At the DFT-PBEsol level, W₃GeSi₅ (Cm) ((010) in-plane biaxial strain of -2%) (remark: doubtful) shows a density of states N(E) averaged over approximately EF ± 0.2 eV of 0.088 states/eV per atom.
According to DFT-PBE, sinoite (Si₂N₂O) ((001) in-plane biaxial strain of +1%) has a unit-cell edge length a of 9.056 Å, a unit-cell edge length b of 5.605 Å, a c lattice constant of 4.882 Å, a mass per unit volume of 2.685 g/cm³, a mean NN distance of 1.682 Å and a shortest Si–X distance (X in the first shell) of 1.646 Å. Experimentally, Si2N2O (Cmc21) has a = 8.891, b = 5.478, c = 4.83 Å (diffraction, on the paper's own axes). Experimentally, unstrained Si2N2O (sinoite, Cmc21) has a density of 2.84 g/cm³ (calculated density).
According to WC, TiAg (P4/nmm) (on the lattice of TiCd) (remark: doubtful) has a ⟨vF⟩ of 2.248 10⁵ m/s.
According to DFT-PBEsol, SrBaMg4Sb4 (P2/m) has an average of the 6 shortest interatomic distances from the Ba site of 3.442 Å.
At the DFT-PBEsol level, MnCa₃O₄ (P4/mmm) (remark: not the ground state) shows a ΘD (elastic) of 627.2 K.
According to DFT-PBEsol, Fe3CoPd8 (P2/m) has a net magnetic moment μ of 1.2 Bohr magnetons per atom.
At the DFT (LDA) level, Ta2Nb3As5 (C2/m) shows a density of states N(E) averaged over approximately EF ± 0.2 eV of 0.620 states/eV per atom.
According to DFT-PBEsol, NaCl-type CdS has a mass per unit volume of 6.076 g/cm³, a mean NN distance of 2.703 Å, a unit-cell edge length a of 5.405 Å and an average of the 6 shortest interatomic distances from the S site of 2.703 Å. When CdS (Fm-3m) is measured, a = 5.464 Å (powder). When CdS (P63mc) is measured, the density is 4.82 g/cm³ (300 K).
According to DFT-PBEsol, ordered Hf₀.₂₅Zr₀.₇₅N (Pm-3m) has a cell volume per atom of 12 Å³ per atom.
According to DFT-HSE06, Sn₂LaKO₆ (P4/mmm) ((001) in-plane biaxial strain of +2.4%) has a computed band gap of 2.7 eV.
According to DFT-r2SCAN, ordered W₀.₅Mo₀.₅S₂ (P-6m2) (shear strain of +5.4% between the [1-100] and [0001] directions) has a hole effective mass (harmonic mean over directions) of 0.646 m_0.
At the DFT-PBEsol level, ordered Sn₀.₅Si₀.₅O₂ (Cmmm) (shear strain of +6.75% between the [001] and [010] directions) shows a hole effective mass (harmonic mean over directions) of 1.327 m_0, an energy relative to the unstrained structure of 11.49 meV atom⁻¹ and a shearing stress of 5.444 GPa.
According to DFT-PBE, BeCdSeTe (P3m1) has a mass per unit volume of 5.220 g/cm³, a mean NN distance of 2.485 Å, a unit-cell edge length a of 4.125 Å, a c lattice constant of 7.080 Å and an average of the 4 shortest interatomic distances from the Be site of 2.451 Å.
At the LAK level, ZrAl₄C₄ (P-3m1) (P = 16 GPa) shows a density of states N(E) averaged over approximately EF ± 0.4 eV of 0.100 states/eV per atom.
According to PET-OMat-S (machine-learned potential), VNb2GeSi5 (I4mm) (at 3 GPa) has a cell volume per atom of 14 Å³ per atom.
According to MACE-MPA-0 (machine-learned potential), GaIn₄ScN₆ (C2/m) ((001) in-plane biaxial strain of -1.6%) has an energy relative to the unstrained structure of 5.724 meV atom⁻¹ and an average in-plane stress (σxx + σyy)/2 (tensile > 0) of -4.766 GPa.
At the DFT-PBEsol level, SiP₂O₇ (P6₃/m) ((0001) in-plane biaxial strain of +1%) shows a cell volume per atom of 12 Å³ per atom. As measured, unstrained SiP2O7 (P21/c) has a volume of 10.88 Å³/atom (diffraction).
At the DFT-r2SCAN level, Sr₂H₃I (P-3m1) (uniaxial strain ε = -2% along [1-100]) shows a computed Eg (direct) of 3.178 eV.
At the DFT-PBEsol level, ordered Si₀.₅Sn₀.₅ (Fm-3m) shows a total density of states (TDOS) at EF of 0.524 states/eV per atom and a ⟨vF⟩ of 12.94 10⁵ m/s.
According to PBE+D3(BJ), NbW2MoSe8 (Imm2) (+1.5% biaxial strain in the (010) plane) has a unit-cell edge length a of 3.366 Å, a unit-cell edge length b of 25.09 Å, a c lattice constant of 5.834 Å, a mass per unit volume of 8.009 g/cm³, a mean NN distance of 2.551 Å and a shortest Se–X distance (X in the first shell) of 2.545 Å.
According to HSE03, CO₂ (P6₂22) has a computed Eg (direct) of 8.320 eV.
According to MACE-MPA-0+D3(BJ) (machine-learned potential), NbNa₂NO₆ (R32) has a c11 of 5.50 GPa, a c12 of 80.53 GPa, a c13 of 21.33 GPa, a c33 of 54.97 GPa and a c44 of -71.72 GPa.
At the DFT-PBEsol level, Ti₃SrBa₂O₉ (P4mm) ((001) in-plane biaxial strain of +2.4%) shows an energy relative to the unstrained structure of 13.10 meV atom⁻¹ and an average in-plane stress (σxx + σyy)/2 (tensile > 0) of 7.026 GPa.
At the PBE+D4 level, Si2P2O (Cmc21) (+2% biaxial strain in the (001) plane) (remark: doubtful: the k-points may have missed a band edge, or a crossing of bands) shows an effective mass of electrons of 0.41 m_0.